1. AlB2-type ZrB2 (space group P6/mmm), -3.6% biaxial strain in the (0001) plane: rSCAN volume 9.7 Å³/atom; vs observed: unstrained ZrB2 (P6/mmm): volume = 10.18 Å³/atom (diffraction)
2. rock-salt HfN (space group Fm-3m, #225): LDA volume 11.1 Å³/atom; vs observed: volume = 11.53 Å³/atom (diffraction)
3. YGaAl2N4 (space group C2/m, #12), uniaxial strain ε = -0.5% along [100]: PBEsol volume 10.1 Å³/atom
4. VPt2Si3 (space group Pmc2_1, #26), +3% isotropic strain within the (001) plane: LDA volume 14.5 Å³/atom
5. wurtzite ZnSe (space group P63mc): revPBE+D3(BJ) volume 22.4 Å³/atom; vs observed: volume = 22.39 Å³/atom (diffraction)
6. SnPtS4 (space group P2/m, #10): PBE+D3(BJ) volume 20.1 Å³/atom
7. ScB2N3 (space group C2/m, #12): rev-vdW-DF2 volume 8.9 Å³/atom
8. ordered Sn0.5Si0.125Ge0.375 (space group P3m1, #156), -1.5% isotropic strain within the (0001) plane: r2SCAN volume 27.7 Å³/atom
9. Zn3In2S6 (space group P3m1), +0.75% uniaxial strain along [1-100]: rev-vdW-DF2 volume 21.8 Å³/atom; vs observed: unstrained Zn3In2S6 (P3m1): volume = 22.29 Å³/atom (diffraction)
10. LuFe2B2 (space group I4/mmm, #139): PET-OMat-S (machine-learned potential) volume 11.1 Å³/atom
11. Al (space group Fm-3m): EAM (force field) volume 16.4 Å³/atom; vs observed: volume = 16.60 Å³/atom (diffraction)
12. romarchite (SnO), -2% isotropic strain within the (001) plane: LDA volume 16.0 Å³/atom; vs observed: unstrained SnO (P4/nmm): volume = 18.13 Å³/atom (296 K, diffraction)
13. ordered Hf0.5Zr0.5N (space group P-6m2, #187): revPBE volume 12.1 Å³/atom
14. PbSiC2 (space group P3m1, #156): r2SCAN volume 14.1 Å³/atom
15. AuIn (space group P4/mmm, #123), starting from the P4/mmm structure: PBEsol volume 19.9 Å³/atom
16. wurtzite ZnS (space group P63mc): PET-OMAD-S (machine-learned potential) volume 19.2 Å³/atom; vs observed: volume = 19.81 Å³/atom (diffraction)
17. Ga2NCl (space group P-6m2, #187), at a pressure of 2 GPa: rev-vdW-DF2 volume 18.9 Å³/atom
18. Ca3Pb (space group Pm-3m), -0.8% uniaxial strain along [001]: PET-OMAD-S (machine-learned potential) volume 31.0 Å³/atom
19. TiO2-II (space group Pbcn), -1.5% uniaxial strain along [001]: GFN1-xTB (tight binding) volume 9.1 Å³/atom; vs observed: unstrained TiO2 (P42/mnm): volume = 10.38 Å³/atom (diffraction)
20. m-HfO2: PBEsol volume 11.5 Å³/atom; vs observed: volume = 11.53 Å³/atom (diffraction)
21. TaPtS4 (space group P2/m, #10): PBE+D3(BJ) volume 19.1 Å³/atom
22. Pb3Si5 (space group Pmm2, #25), +2% isotropic strain within the (001) plane: PBEsol volume 27.0 Å³/atom
23. Fe2AlB2 (space group Cmmm): SevenNet-l3i5 (machine-learned potential) volume 9.2 Å³/atom; vs observed: volume = 9.28 Å³/atom (diffraction)
24. Mn2PtPdNi4 (space group Pmmm, #47): PBEsol volume 12.0 Å³/atom